Calculated properties

When C on As's site at the As core of the 90° Shockley partial in BAs (boron monoarsenide) (F-43m, no. 216) (Burgers vector 1/6⟨112⟩, line along ⟨110⟩, glide plane (111), core structure: glide set, with the double-period reconstruction, one defect per 13.5 Å of line) is calculated with dielectric-dependent r²SCAN hybrid on r²SCAN geometries (remark: the same calculation in r2SCAN missed its lab check in Si; includes the potential of a charged line, which depends on the cell), the defect–dislocation interaction energy at defect charge q = -1, with attraction counted as positive is 1.30 eV.

When penetration of atomic nitrogen into the silicon-terminated (111) surface of NiSi2 (the most weakly bound atom of an adsorbed layer of 5.9 N atoms/nm² (3 per cell), with the others left on the surface, from its most stable site up to 2.58 Å deep to that 2.58 to 5.16 Å deep) is calculated with RPBE + harmonic transition-state theory on rescaled rev-vdW-DF2 geometries and vibrations (remark: not checked against measurements; the layer reconstructs the surface, and other reconstructions may be lower; a whole plane shifted sideways, so it may depend on the slab's size), the log₁₀[k(200 °C)/s⁻¹] is -3.4, the log₁₀[k(300 °C)/s⁻¹] is -0.5 and the log₁₀[k(400 °C)/s⁻¹] is 1.5.

When C on O's site next to Si on Hf's site in HfZrO4 (Pc) (polar orthorhombic phase, Hf and Zr in alternate (001) planes, charge -1, spin 1/2, on the O site with 2 Hf and 2 Zr at a mean 2.19 Å, about C1 symmetry, nucleus: O with 2 Hf at 2.07 to 2.12 Å and 1 Zr at 2.14 Å, 4.39 Å from the atom with the most spin) is calculated with r²SCAN on HSE06 geometries (remark: this charge is never the stable one; in a test radical the isotropic part was over 25% off the all-electron value), the Fermi contact hyperfine coupling a_iso of ¹⁷O is -9.31 MHz and the axial component of the ¹⁷O hyperfine tensor, (A∥ − A_iso)/2 is -2.50 MHz.

When a gain peak (mostly the symmetric C-H stretch of CH3 bonded to N) in the infrared difference spectrum (after less before, reacting groups only, field normal to the surface, 20 cm-1 line width) of the step Ti(NMe2)4 → Ti(NMe2)3* + NMe2* on ruthenium(0001) carrying a quarter monolayer of oxygen in hcp hollows, (2×2) (1.0 nm² cell) is calculated with r²SCAN+rVV10 (remark: such values missed their lab check in r2SCAN+rVV10; the product may have lower forms), the ν̃_harm is 2927 cm⁻¹.

When CH3CH2CH2CH on Co/Si-terminated CoSi2(110) is calculated with rev-vdW-DF2, the net Bader charge of the adsorbate is -1.17 e, the change in work function due to adsorption of one adsorbate per 1.21 nm² is -0.38 eV and the highest-frequency harmonic mode of the adsorbate is 3007 cm⁻¹.

We ran DD-PBE0 on r²SCAN geometries on interstitially incorporated Rh in amorphous As2Se3 (charge +3, Fermi level at mid-gap, mean over cells' lowest sites) (remark: not checked against measurements; a learned potential made the glass; the guest binds to a flaw of the glass in some cells) and found that its solution energy relative to a free rhodium atom is -4.30 eV.

We ran RPBE on r²SCAN geometries on K diffusing by the vacancy mechanism in ZrB2 (zirconium boride) (P6/mmm, no. 191) (on Zr's site, paired with a vacancy of Zr) (remark: not checked against measurements; may not be converged with the cell's size) and found that its impurity–vacancy binding energy (positive if attractive) is -0.28 eV.

We ran PBEsol ΔSCF on r²SCAN geometries on a Zr atom (bonded to 4 O at 1.99 to 2.34 Å and 1 N at 2.11 Å; bonded to the added N; 2.3 Å into the orthorhombic Hf0.5Zr0.5O2 from the electrode's outer plane that the polarization points away from) at N on O's site (1.8 Å into the orthorhombic Hf0.5Zr0.5O2 from the electrode's outer plane that the polarization points away from) in a stack of metal–insulator–metal stack of o-Hf0.5Zr0.5O2 with W(001) as both electrodes (remark: atoms' shifts narrowly missed their lab check; one small model of the interface; without the defect, a final state screened by an electron from the metal, up to 1 eV under the poorly screened one; a final state screened by an electron from the metal, up to 1 eV under the poorly screened one) and found that its change in the same atom's Zr 3d binding energy on introducing the defect is 0.35 eV, its initial-state part of the defect-induced Zr 3d BE shift (same atom, with vs. without the defect) is 0.22 eV and its final-state component of the Zr 3d CLS vs. the same atom in the defect-free cell is 0.13 eV.

When an N vacancy plus H close to the interface between Al2O3 and the (0001) face of GaN (1.5 Å into the GaN from interface 1, the Ga face, (0001), of GaN against Al2O3) is calculated with HSE06 (remark: one site in one model; a metastable level; the passivant doesn't stay bonded at the defect; includes a wider rearrangement of the stack; its depth differs with its charge; this method missed its lab check), the (+4/+3) charge transition level above the VBM of GaN is 2.55 eV and the (+3/+2) charge transition level above the VBM of GaN is 0.40 eV.

When a freestanding (-111)-oriented monoclinic ZrO2 (P21/c) thin film with a thickness of 6 cation layers (bare, doped with 2 N for O and 1 O vacancy per 44 Å² cell, dopants in the second cation layer) is calculated with PBEsol on r²SCAN+rVV10 geometries (remark: the same calculation in r2SCAN+rVV10 missed its lab check; includes a move of the O vacancy to the surface), the segregation energy relative to the middle of the film (negative if favorable) is -0.450 eV per N.

We ran r²SCAN on a S interstitial defect (S_{i}) in Ni3Si (trinickel silicide) (Pm-3m, no. 221) (most stable site, S next to 6 Ni and 2 Si) and found that its partial charge on sulfur from Bader analysis is -1.02 e and its QTAIM atomic basin volume of S is 12.7 Å3.

When Mg on Si's site at the Si core of the Lomer edge dislocation in SiC (F-43m) (Burgers vector 1/2⟨110⟩, line along ⟨110⟩, glide plane (001), core structure: 5/7 ring, one defect per 12.3 Å of line) is calculated with r²SCAN (remark: not checked against measurements; the crystal between the cell's cores is strongly sheared), the ε(0/-1) − E_VBM,bulk at the core is 0.61 eV, the ε(-1/-2) − E_VBM,bulk at the core is 1.22 eV, the charge transition level ε(+1/0) in the bulk, relative to the VBM is 0.21 eV, the charge transition level ε(0/-1) in the bulk, relative to the VBM is 0.53 eV and the charge transition level ε(-1/-2) in the bulk, relative to the VBM is 1.00 eV.

When Li on Al's site next to Mg on Al's site in wurtzite AlN (P63mc) (charge 0, spin 3/2, about Cs symmetry, nucleus: Al with 4 N at 1.87 to 1.89 Å, 5.0 Å from the atom with the most spin, mean of 2 alike) is calculated with DD-PBE0 on HSE06 geometries (remark: the isotropic part lacks core polarization), the a_iso(²⁷Al) is -9.20 MHz and the axial part b of the aluminum-27 hyperfine interaction (A∥ = A_iso + 2b) is 0.39 MHz.

When the elementary step BH2N(C(CH3)(NCH(CH3)2))(CH(CH3)2)* → BHN(C(CH3)(NCH(CH3)2))(CH(CH3)2)* + H* over Co(0001) is calculated with harmonic transition-state theory on rev-vdW-DF2 (remark: this method missed its lab check on barriers; a lower, chelated state may have been missed), the log10(k_1/s⁻¹), forward step, T = 200 °C is 9.1, the log10(k_1/s⁻¹), forward step, T = 300 °C is 9.7 and the log10(k_1/s⁻¹), forward step, T = 400 °C is 10.1.

We ran PBEsol on rescaled r²SCAN geometries on a free-standing 1.42 nm thick (100) film of Al1 Mo3 (Pm-3n, no. 223) (11 atomic layers, both faces Al/Mo-terminated, 300 K, current along the more conductive in-plane <100> axis) (remark: not checked against measurements) and found that its G_ball/W is 9.51 G₀/nm, its ballistic conductance normalised to cross-sectional area is 0.521 ×10¹⁵ S/m², its ballistic conductance per area normalized to the bulk value is 0.936 and its fraction of bulk conductivity at the same constant scattering time is 0.697.

We ran HSE06//r²SCAN+rVV10 on the removal of one surface atom as SiCl4(g) on originally adsorbate-free Si(111) in the (2×2) adatom/rest-atom reconstruction, with 15.6 Cl nm⁻² added by adsorption (1.53 nm² cell) (remark: not checked against measurements; a rebuilt layer, which a real surface needn't reach; an upper bound) and found that its removal energy of the most easily removed site found, with surface species providing any ligands is 0.51 eV.

We ran HSE06 ΔSCF on r²SCAN+rVV10 geometries on an F atom (bonded to Si; one of 2 alike) of intact adsorbed SiF4 on bare, unpassivated (101) surface of the anatase polymorph of TiO2 (coverage 0.86 per nm²) (remark: its lab check passed, but had no case like this; at best metastable, as a reacted form is lower) and found that its F 1s core-level binding energy (CLBE, from the surface's pre-adsorption vacuum level, aligned to one measured peak) is 691.54 eV.

When As on Ga's site at the Ga core of the 90° Shockley partial in GaP (gallium monophosphide) (F-43m, no. 216) (Burgers vector 1/6⟨112⟩, line along ⟨110⟩, glide plane (111), core structure: glide set, with the double-period reconstruction, one defect per 15.4 Å of line) is calculated with HSE06 on r²SCAN geometries (remark: the same calculation in r2SCAN missed its lab check in Si), the defect–dislocation interaction energy at defect charge q = 0, with attraction counted as positive is 1.55 eV.

We ran r²SCAN on an O atom (neighbours Zn at 2.05 Å (which has 4 O), In at 2.15 Å (5 O), In at 2.16 Å (6 O), In at 2.41 Å (6 O); 2.56 Å from the defect) at an O vacancy (charge +2; the missing O was bonded to 3 In and 2 Zn; nearest metals In at 2.3 Å, Zn at 2.5 Å, In at 2.5 Å, Zn at 2.5 Å and In at 2.6 Å) in non-crystalline In–Ga–Zn oxide with [In]:[Ga]:[Zn] = 4:1:1 (remark: not checked against measurements; a learned potential made the glass; includes a lasting rearrangement of the glass; without the cell's charged background, about 0.2 eV higher per unit of positive charge; with the core hole its sign may differ) and found that its initial-state O 1s core-level binding energy shift relative to the O average in the defect-free film is 0.31 eV and its defect-induced initial-state shift in the O 1s binding energy of the same atom is 0.52 eV.

We ran r²SCAN on HSE06 geometries on F on O's site next to interstitial H in alpha-quartz GeO2 (P3121) (charge +1, spin 1/2, about C1 symmetry) (remark: this charge is never the stable one) and found that its sum of F atomic spin populations is 0.00 electrons, its sum of Ge atomic spin populations is 0.49 electrons, its sum of H atomic spin populations is 0.01 electrons and its sum of O atomic spin populations is 0.50 electrons.

When a Mn dopant on an Al site (MnAl) in ordered Ga0.25Al0.75P (P-43m, no. 215) (an ordered alloy) is calculated with r²SCAN, the r_min(Mn–P), charge state q = +1 is 2.33 Å, the displacement of Mn from the lattice site in charge state +1 is 0.04 Å, the r_min(Mn–P), charge state q = 0 is 2.37 Å, the displacement of Mn from the lattice site in charge state 0 is 0.01 Å, the r_min(Mn–P), charge state q = -1 is 2.42 Å and the displacement of Mn from the lattice site in charge state -1 is 0.01 Å.

We ran optB88-vdW//rev-vdW-DF2 on the reaction SiH2I2* → SiHI2* + H* on Co/Si-terminated CoSi(100) precovered with 1.9 (Cp) per nm² (1.56 nm² cell) (remark: the same calculation in rev-vdW-DF2 missed its lab check on clean surfaces' barriers) and found that its reverse reaction barrier with respect to separately adsorbed products is 0.33 eV and its apparent activation energy relative to the gas-phase reactant is -2.05 eV.

When the gas-phase dissociative electron attachment e⁻ + Ta(OMe)3 → Ta(OMe)2 + OCH3⁻ is calculated with CCSD(T)//ωB97X-D3(BJ) (remark: not checked against measurements; a ground state's spin is unsure), the thermochemical onset at 0 K is 3.32 eV.

When HfB2 (hafnium diboride) (P6/mmm, no. 191) (AlB2-type structure) is calculated with r²SCAN, the lattice parameter a is 3.136 Å and the cell parameter along the c axis is 3.482 Å. In experiments on it, a = 3.142, c = 3.476 Å.